DFT results

Compound, Symmetry, Case, Theory, Result, expt.
orthorhombic AgInS2, -, -, DFT-HSE06, magnetic moment 0.0 μ_B/atom, -
rhombohedral O3Pt2, R-3m, -, DFT-r2SCAN, magnetic moment 0.0 μ_B/atom, -
Mg3MoN4, P2/c, (121) surface, DFT-r2SCAN, E_surf 1.0 J/m^2, -
ZrTaCo2, P21/m, "(100) surface, no spin", DFT-PBEsol, E_surf 2.3 J/m^2, -
Sr3Nb2CS4, P312, -, DFT-r2SCAN, mean atomic volume 22 A^3/atom, -
Mn2PtAl, I4/mmm, -, DFT-r2SCAN, ρ_calc 9.60 g/cm^3; signed distance to the hull of all other phases (positive above) 12 meV atom⁻¹; cohesive energy Ec 4.55 eV per atom; density of states at the Fermi level 0.55 per eV per atom, -
olivine-type Al2BeO4, -, -, DFT-r2SCAN, magnetic moment 0.0 μ_B/atom, -
trigonal CK3NaO3SSe, P31m, -, DFT-r2SCAN, bulk modulus B0 22 GPa, -
ZrMoBN, Cmcm, -, "r²SCAN, harmonic", "lowest zone-center optical phonon frequency from r2SCAN (imaginary modes shown as negative) 145 cm-1; r2SCAN maximum zone-center phonon frequency without the nonanalytic correction 640 cm-1; lowest cell-doubling phonon frequency (r2SCAN, negative if imaginary) 78 cm-1; largest imaginary phonon frequency (r2SCAN, given as negative, 0 if none) 0 cm-1; ω_max (r2SCAN) 680 cm-1; r²SCAN mean phonon frequency 383 cm-1", -
ScRh3O6, Pc, -, DFT-r2SCAN, heat of formation -1.6 eV per atom, -
BaSe3, P-421m, (111) surface, DFT-r2SCAN, E_surf 0.3 J/m^2, -
monoclinic Fe8H6O15, Pm, -, derived from the RPA on the spins' coupling (on r²SCAN+U's orbitals), ΔE_RPA = E(FM) − E(lowest antiparallel order) 172 meV per magnetic atom, -
orthorhombic Cr2VW, Pmma, -, DFT-r2SCAN, magnetic moment 0.0 μ_B/atom, -
rhombohedral Ga3GeMn4, R3, -, DFT-r2SCAN, modulus of elasticity in shear 38 GPa; modulus of elasticity 98 GPa, -
orthorhombic Cu2O5S, Fddd, -, DFT-HSE06, heat of formation -1.0 eV per atom, "Cu2O5S (C2/m): formation enthalpy = -917 kJ/mol (powder, 298.15 K, HCl solution calorimetry)"
LiBeP, P4/nmm, -, diffusion Monte Carlo on cohesion (with LDA's fixed nodes), E_coh (DMC) 3.40 eV per atom, -
rhombohedral Mn7Nb3W3, R3m, "double counting: fixed, bands: r2scan, kelvin: 600", "r²SCAN+DMFT at 600 K with a fixed double counting, paramagnetic", band gap of the paramagnetic state from DMFT 0.0 eV; largest long-lived local moment along one axis in paramagnetic DMFT 0.68 μ_B; max. local √⟨m_z²⟩ (DMFT) 2.20 μ_B, -
monoclinic Ca2La2O5, P21/c, -, DFT-r2SCAN, mean atomic volume 16 A^3/atom, -
rhombohedral Cu3SiTe, R-3m, -, r²SCAN+rVV10, mean atomic volume 16 A^3/atom, -
monoclinic Hf5N5Ti, C2/m, (101) facet, DFT-r2SCAN, E_surf 1.7 J/m^2, -
monoclinic CuHfNiO4, Pc, -, r²SCAN+U, mean atomic volume 11 A^3/atom, -
monoclinic Se3SiSn, P21/m, -, rev-vdW-DF2, mean atomic volume 27 A^3/atom, -
orthorhombic ordered LaFe2Ge1.5Si0.5, Amm2, "double counting: fixed, bands: pbesol, kelvin: 600", PBEsol+DMFT at 600 K with a fixed double counting, "magnetic-ion character at the poorer band edge in DMFT, set to 0 if gapless or if a wide band determines the gap 0.00 %", -
rhombohedral La2MoO6, R-3, (0001) facet, DFT-r2SCAN, E_surf 0.2 J/m^2, -
monoclinic B4Fe3Mn, Pm, -, DFT-r2SCAN, bulk modulus B0 216 GPa, -
Ta4As3, I-43d, -, DFT-r2SCAN, ρ_calc 13.19 g/cm^3; signed distance to the hull of all other phases (positive above) 204 meV atom⁻¹; cohesive energy Ec 6.15 eV per atom; density of states at the Fermi level 0.55 per eV per atom, -
hexagonal BrGdI, P63mc, -, r²SCAN+rVV10, mean atomic volume 33 A^3/atom, -
Hf4VC3As2, P-3m1, "double counting: fixed, bands: r2scan, kelvin: 600", "r²SCAN+DMFT at 600 K with a fixed double counting, paramagnetic", band gap of the paramagnetic state from DMFT 0.0 eV; largest long-lived local moment along one axis in paramagnetic DMFT 0.68 μ_B; max. local √⟨m_z²⟩ (DMFT) 1.96 μ_B, -
orthorhombic O7Y2Zr2, Amm2, (102) facet, DFT-r2SCAN, E_surf 0.9 J/m^2, -
CaMgGe2, Cmcm, -, DFT-r2SCAN, heat of formation -0.5 eV per atom, -
rhombohedral AsCaK8O24ReSrW4, R3, -, DFT-HSE06, mean atomic volume 17 A^3/atom, -
tetragonal MnMo3, P4/mmm, -, DFT-r2SCAN, magnetic moment 0.5 μ_B/atom, -